1. Sc6As2PS3 in C2/m: HSE06 calculated energy gap 0.00 eV
2. VCrIr3Fe3 in P-6m2: MACE-MPA-0 (machine-learned potential) G_VRH 106.7 GPa, E_Hill 267.9 GPa, elastic stiffness constant C11 385.8 GPa, elastic stiffness constant C12 127.9 GPa, elastic stiffness constant C13 75.40 GPa, elastic stiffness constant C33 328.0 GPa
3. 2H-MoTe2, uniaxially strained by +2% along [11-20]: RS-DDH calculated min. direct gap 1.208 eV [measured: MoTe2 (P63/mmc): smallest direct gap = 1.06 eV (roughly, as the A exciton's energy, at an unstated temperature, by spectroscopic ellipsometry, on exfoliated multilayer flakes)]
4. Sr2Au2GeSi in P4mm: PET-OMat-S (machine-learned potential) volume per atom 25.1 Å³ per atom
5. BeCdHgSe3 in Cm: PBEsol+D3 m_e* 0.07 m0
6. wurtzite BAs in P63mc, +1% biaxial strain in the (10-10) plane, other dimensions held: BEEF-vdW calculated min. direct gap 1.993 eV [measured: unstrained BAs (zinc blende, F-43m): smallest direct gap = 4.12 eV (300 K, spectroscopic ellipsometry)]
7. Zr6AlGa2C3 in C2/m: AM05 N(E) within ~0.4 eV of E_F 0.408 states/eV per atom
8. Cr2InGaO8 in Imm2, on the lattice of Mo2InGaO8: PBEsol net magnetization 0.17 Bohr magnetons per atom
9. TaFePtPd in I-4m2, +2% (001) biaxial strain: PBEsol net magnetization 0.44 Bohr magnetons per atom
10. Bi2O2ClI in P4mm: WC (remark: doubtful) orientationally averaged effective hole mass (harmonic average) 0.661 m0
11. Y2O2Se in P-3m1, uniaxially strained by -2% along [11-20]: PBEsol minimum optical phonon frequency ω_min at the Γ point (imaginary modes negative) 138.3 1/cm, orientation-averaged phonon thermal conductivity at 300 K 15.56 W/m·K, lattice thermal conductivity perpendicular to the c axis at 300 K 16.29 W/m·K, κ_L along the c axis at 300 K 14.12 W/m·K, Tr(κ_L)/3 at 300 K with zero isotopic mass variance 16.24 W/m·K
12. Hf3MoRu2 in P4/mmm: PBEsol volume per atom 16.9 Å³ per atom